Calculations on Nb2PdS6 [C2/m, No. 12] (-1% uniaxial strain along [010]) with r2SCAN+D3(BJ) yield a maximum distance from Pd to its first-shell neighbors of 2.339 Å and a mean lateral strain ε_lat of 0.198 %.

With PET-OMat-S (machine-learned potential), we obtain for Ni3CuS4 [P-43m, No. 215] an E_f of -0.22 eV/atom.

With Stillinger-Weber (force field), we obtain for ordered ZnS0.5Se0.25Te0.25 [P3m1, No. 156] a GH of 36.56 GPa, a VRH-averaged elastic modulus E of 97.40 GPa, an elastic stiffness c11 of 166.7 GPa, an elastic stiffness c12 of 83.36 GPa, an elastic stiffness c13 of 62.37 GPa and an elastic stiffness c33 of 131.5 GPa.

With PBEsol, we obtain for LaLuAsBi [R3m, No. 160] (-1.5% biaxial strain in the (0001) plane) a volume per atom of 28.0 Å³ per atom.

Calculations on 36H-carborundum [P3m1, No. 156] (-0.75% biaxial strain in the (0001) plane) with PBEsol yield an E_strain of 2.201 meV atom⁻¹ and a mean in-plane stress (negative in compression) of -4.614 GPa.

Calculations on GeSe2 (germanium(IV) selenide) [I-42d, No. 122] (at 2 GPa) with LDA (remark: doubtful: it relaxed to a cell whose proportions differ from the given one's by over 8%) yield a directionally averaged hole effective mass (harmonic mean) of 0.278 mₑ.

Calculations on RhCs2F5 [P4/mmm, No. 123] with PBEsol yield a volume per atom of 21.4 Å³ per atom.

With PET-OMat-S (machine-learned potential), we obtain for Ru4VSc3 [R-3m, No. 166] (+0.75% biaxial strain in the (0001) plane) an E_strain of 1.155 meV atom⁻¹ and a mean in-plane stress (negative in compression) of 1.564 GPa.

Calculations on Ca2MgHgP4 [I-4m2] with HSE06 yield a calculated Eg of 0.00 eV.

With r²SCAN, we obtain for V2CoGa [Immm] a D(E) averaged from about 0.2 eV below to about 0.2 eV above EF of 0.913 states/eV per atom and a Fermi-surface average of vF of 2.558 10⁵ m/s.

With HSE06, we obtain for ordered Si0.5Ge0.5 [P-4m2, No. 115] an onset energy of strong light absorption (abs. coeff. 10/μm) of 2.775 eV, a power reflection coefficient at 589 nm of 34.06 %, a RI at 589 nm of 3.803, an extinction coefficient κ (λ = 589 nm) of 0.026, a RI at 193 nm of 1.121 and an extinction coefficient κ (λ = 193 nm) of 3.003.

Calculations on RbSbF4 [C2, No. 5] with HSE06 (remark: doubtful: it includes the strain energy of another functional's geometry) yield an E_f of -2.60 eV/atom.

With M06-SX, we obtain for Mn2CaO5 [Pmmn, No. 59] (+1% uniaxial strain along [001]) a calculated lowest direct band-gap energy E_dir of 2.305 eV and a maximum local spin moment of 2.986 Bohr magnetons.

With LDA, we obtain for BiSrCs [P4/nmm, No. 129] (at 3 GPa) an elastic stiffness c13 of 24.52 GPa, an elastic stiffness c33 of 45.37 GPa, an elastic stiffness c44 of 0.38 GPa and a ν_VRH of 0.433.

With SevenNet-l3i5 (machine-learned potential), we obtain for In7PN4Sb2 [R3m, No. 160] (remark: without LO-TO splitting) a highest-frequency Γ mode without LO–TO splitting of 481 cm-1.

Calculations on YCaNa3Te4 [P-43m, No. 215] with LDA yield a calculated Eg of 2.16 eV.

With HSE06, we obtain for Cu3AsSe4 [P-43m, No. 215] a D(E) averaged from about 0.2 eV below to about 0.2 eV above EF of 0.167 states/eV per atom.

With mBEEF, we obtain for PbW3 [Pm-3n, No. 223] (+1.5% biaxial strain in the (111) plane) a D(E) averaged from about 0.2 eV below to about 0.2 eV above EF of 0.552 states/eV per atom, an E_strain of 6.406 meV atom⁻¹ and a mean in-plane stress (negative in compression) of 4.051 GPa.

Calculations on AgGaSe2 (silver selenogallate) [P4_2/m, No. 84] with PBEsol yield a me* of 0.84 mₑ.

Calculations on CsHg2TlTe4 [I222] with PBEsol yield a vt (polycrystal) of 0.971 km/s and a Debye temperature from elastic constants of 95.13 K.

With r2SCAN+D3(BJ), we obtain for Mg2SiS4 [P-3m1, No. 164] (+2% uniaxial strain along [11-20]) a calculated Eg of 2.78 eV.

Calculations on HfTaNb4B8 [C2/m] (+0.75% biaxial strain in the (001) plane) with r²SCAN yield a lattice constant a of 4.616 Å, a unit-cell parameter b of 14.22 Å, a c-axis length of 4.569 Å, a calculated density of 9.069 g/cm3, an average nearest-neighbor distance of 2.088 Å and a d_min(Ta–first shell) of 2.461 Å.

Calculations on In3Al3N3P2As [P1, No. 1] (on the lattice of Al3Ga3N3P2As) with HSE06 yield a calculated lowest direct band-gap energy E_dir of 0.574 eV.

Calculations on CuRu2Zr3 [P4/mmm, No. 123] with MACE-MPA-0 (machine-learned potential) yield an elastic stiffness c44 of 39.97 GPa, a ν_VRH of 0.358, a polycrystalline longitudinal elastic wave velocity vl of 4.973 km/s, a vt (polycrystal) of 2.341 km/s and a Debye temperature from elastic constants of 301.3 K.

Calculations on VSTe [I2_12_12_1, No. 24] with AM05 yield a net magnetization of 0.33 μ_B/atom.

Calculations on Al7Ni2Nb2Ta [Cm, No. 8] (at 4 GPa) with r²SCAN yield a volume per atom of 14.6 Å³ per atom.

Calculations on Ir4FeRu [Pmmm, No. 47] with PBEsol+DMFT yield a maximum PM-phase persistent d-shell moment of 1.104 Bohr magnetons, a highest instantaneous on-site magnetic moment of the d electrons of 2.124 Bohr magnetons and a m*/m_band of 1.544.

With r²SCAN, we obtain for Bi2Zr3YLa4Sb2 [C2, No. 5] a volume per atom of 29.6 Å³ per atom.

With vdW-DF3-opt2, we obtain for Hg2Sr3P4 [C2/m, No. 12] a volume per atom of 24.4 Å³ per atom.

With LDA, we obtain for ZrSe2 [P4/nmm] (on the lattice of PuSe2) a calculated Eg of 0.00 eV. When unstrained ZrSe2 (1T, P-3m1) is measured, the band gap is 1.2 eV.

With r²SCAN, we obtain for A15 vanadium-gallium (spins alternating (111) planes) (remark: doubtful: it includes the strain energy of another functional's geometry) a ΔE with respect to the FM-initialized state of 12.60 meV per V atom.

With rVV10, we obtain for C18H12N4 [P-1, No. 2] a volume per atom of 10.5 Å³ per atom. Experiment gives C18H12N4 (P-1) a volume of 11.19 Å³/atom (295 K, diffraction).